Calculated properties

With rev-vdW-DF2, we obtain for ZrSnS3Se (Pm) a cell volume per atom of 23.8 Å³/atom. Calculations on monoclinic Cd4ZnSe2Te3 (Cm) with PET-OMat-S (machine-learned potential) yield a cell volume per atom of 32.2 Å³/atom. With GGA-PBEsol, we obtain for TiRh5Ga4 (P4/mmm) a cell volume per atom of 13.6 Å³/atom. Calculations on tetragonal AlLu2YN (P4/mmm) with MACE-MPA-0 (machine-learned potential) yield a cell volume per atom of 20.6 Å³/atom. With r2SCAN+SOC, we obtain for cubic AgZn (Fd-3m) a cell volume per atom of 15.7 Å³/atom. Experiment gives AgZn (Pm-3m) a volume of 15.72 Å³/atom (diffraction). Calculations on rhombohedral IrLiF6 (R-3) with PET-OMat-S (machine-learned potential) yield a cell volume per atom of 13.9 Å³/atom. Experiment gives it a volume of 12.60 Å³/atom (diffraction). With r²SCAN, we obtain for rhombohedral AlCo2Fe2 (R-3m) a cell volume per atom of 11.6 Å³/atom. Calculations on monoclinic PdIrSi2 (P21/m) with PET-OMat-S (machine-learned potential) yield a cell volume per atom of 14.9 Å³/atom. Calculations on Y3Pd2Sn3 (P-62m) with r²SCAN yield a cell volume per atom of 23.6 Å³/atom. With SevenNet-0 (machine-learned potential), we obtain for TiCo8 (I4/mmm) a cell volume per atom of 11.1 Å³/atom. With GGA-PBEsol, we obtain for La2AgZn (Pm) a cell volume per atom of 26.0 Å³/atom. Calculations on β-Co2As2O7 (C2/m) with GGA-PBEsol (remark: doubtful: it relaxed to a cell whose proportions differ from the given one's by over 8%) yield a cell volume per atom of 11.6 Å³/atom. Experimentally, Co2As2O7 (P-1) has a volume of 11.81 Å³/atom (295 K, diffraction). Calculations on tetragonal Cu4Mo (I4/mmm) with GGA-PBEsol yield a cell volume per atom of 12.1 Å³/atom. With r²SCAN, we obtain for tetragonal BiSc4Te3 (I4/mmm) a cell volume per atom of 26.0 Å³/atom. Calculations on tetragonal Pt5Fe4V (P4/mmm) with SevenNet-l3i5 (machine-learned potential) yield a cell volume per atom of 14.0 Å³/atom. Calculations on CrPt4 (I4/m) with HSE yield a cell volume per atom of 15.2 Å³/atom. Calculations on trigonal Ho2CF2 (P-3m1) with MACE-MPA-0 (machine-learned potential) yield a cell volume per atom of 14.7 Å³/atom. With GGA-PBEsol, we obtain for tetragonal GaTl3S4 (I422) a cell volume per atom of 23.9 Å³/atom. Calculations on orthorhombic In2Al2PAsSb2 (Amm2) with PET-OMat-S (machine-learned potential) yield a cell volume per atom of 28.8 Å³/atom. Calculations on trigonal KCs2I3 (P-3m1) with DFT-LDA yield a cell volume per atom of 47.1 Å³/atom. With r²SCAN, we obtain for rhombohedral W3IrZrHf (R3m) a cell volume per atom of 17.8 Å³/atom. With rev-vdW-DF2, we obtain for SnSSe (P2/m) a cell volume per atom of 24.7 Å³/atom. With r²SCAN, we obtain for Pb4CdTe3S2 (Imm2) a cell volume per atom of 30.3 Å³/atom. Calculations on monoclinic InScS3 (P21/m) with r2SCAN+rVV10 yield a cell volume per atom of 24.5 Å³/atom. With r²SCAN, we obtain for SrCd2N2 (P-3m1) a cell volume per atom of 16.7 Å³/atom. Calculations on tetragonal NiO (I4/mmm) with r2SCAN+rVV10 yield a cell volume per atom of 9.1 Å³/atom. In experiments on NiO (Fm-3m), the volume is 9.08 Å³/atom (diffraction). With r²SCAN, we obtain for tetragonal Pd2SrP4 (I4/mmm) a cell volume per atom of 19.4 Å³/atom. With r2SCAN+SOC, we obtain for trigonal LaLi2NaP2 (P-3m1) a cell volume per atom of 19.2 Å³/atom. Calculations on cubic AlIrNbLi (F-43m) with GGA-PBEsol yield a cell volume per atom of 14.3 Å³/atom. With GGA-PBEsol, we obtain for orthorhombic CoHf2N2 (Fmmm) a cell volume per atom of 11.3 Å³/atom. With r²SCAN, we obtain for orthorhombic InAlScTe4 (Imma) a cell volume per atom of 31.4 Å³/atom. With GGA-PBEsol, we obtain for monoclinic AgBaF6 (C2/m) a cell volume per atom of 14.7 Å³/atom.